## trigonal ordered ZnS₀.₂₅Se₀.₇₅ (space group P3m1), (0001) biaxial strain, ε = -1.5%
Stillinger-Weber (force field) results
E_strained − E_unstrained: 4.038 meV atom⁻¹
average in-plane stress (tensile positive): -2.044 GPa

## tetragonal ZnAu₂SiTe₄ (space group I4̄)
PBEsol+D3(BJ) results
cell volume per atom: 27.6 Å³ per atom

## monoclinic AgTe₂S (space group Cm)
PET-MAD-S 1.6 (machine-learned potential) results
remark: without LO-TO splitting
ω_max(Γ): 272 cm⁻¹

## HfSb2 (space group I4/mmm)
optB88-vdW results
cell volume per atom: 24.0 Å³ per atom
measured: HfSb2 (Pnnm): volume = 24.00 Å³/atom (diffraction)